Calculated properties

## In4Sn (I4/m)
PBEsol results
formation energy per atom: 0.0 eV atom⁻¹

## Na2NiF5 (P4/m)
r2SCAN+U results
formation energy per atom: -2.4 eV atom⁻¹

## RaIF (P4/nmm)
r2SCAN+rVV10 results
formation energy per atom: -3.2 eV atom⁻¹

## Mg5InGa (P4/mmm)
PBEsol results
formation energy per atom: -0.1 eV atom⁻¹

## sodium tantalate (R3m)
r2SCAN results
formation energy per atom: -2.9 eV atom⁻¹
lab value: NaTaO3 (orthorhombic perovskite, Pnma): formation enthalpy -1378 kJ/mol (powder, 298 K, oxide melt solution calorimetry with thermochemical cycle)

## Hf3Mo2Ga3H (P6_3/mcm)
r2SCAN results
formation energy per atom: -0.5 eV atom⁻¹

## anti-Th3P4-type Pr4As3
r2SCAN results
formation energy per atom: -1.5 eV atom⁻¹

## SrTaN2 (P6_3/mmc)
r2SCAN results
formation energy per atom: -1.2 eV atom⁻¹

## polonium dioxide (Fm-3m)
r2SCAN+D4 results
formation energy per atom: -1.1 eV atom⁻¹
lab value: formation enthalpy -60 kcal/mol, or -0.867 eV/atom (298 K)

## defect chalcopyrite zinc thiogallate
r2SCAN+rVV10 results
formation energy per atom: -0.9 eV atom⁻¹

## LaPdPt2Au2 (Cmmm)
r2SCAN results
formation energy per atom: -0.7 eV atom⁻¹

## LaRh3Ga2 (P6/mmm)
PBE results
formation energy per atom: -0.8 eV atom⁻¹

## Zr2Be3Si (Pmmn)
r2SCAN results
formation energy per atom: -0.5 eV atom⁻¹

## La2C2I (C2/c)
r2SCAN results
formation energy per atom: -0.9 eV atom⁻¹

## sophiite (Zn2(SeO3)Cl2)
r2SCAN+D4 results
formation energy per atom: -1.3 eV atom⁻¹

## Cu6AlSn (Pmm2)
r2SCAN results
formation energy per atom: -0.1 eV atom⁻¹

## MgZnSi2As4 (I-4)
r2SCAN results
formation energy per atom: -0.3 eV atom⁻¹

## Sr4NiAu (Pmc2_1)
r2SCAN results
formation energy per atom: -0.2 eV atom⁻¹

## lithium fluoride (I4_1md)
r2SCAN+rVV10 results
formation energy per atom: -3.0 eV atom⁻¹
lab value: LiF (Fm-3m): formation enthalpy -145.7 kcal/mol, or -3.159 eV/atom (298 K)

## SrIn4 (I4/mmm)
r2SCAN results
formation energy per atom: -0.4 eV atom⁻¹

## KSnBiAs2 (P3m1)
r2SCAN+rVV10 results
formation energy per atom: -0.3 eV atom⁻¹

## RbBa3S4 (Pm-3m)
r2SCAN results
formation energy per atom: -1.9 eV atom⁻¹

## YTeBr (P2_1/m)
r2SCAN+D4 results
formation energy per atom: -1.8 eV atom⁻¹

## CaAl4 (I4/mmm)
r2SCAN results
formation energy per atom: -0.2 eV atom⁻¹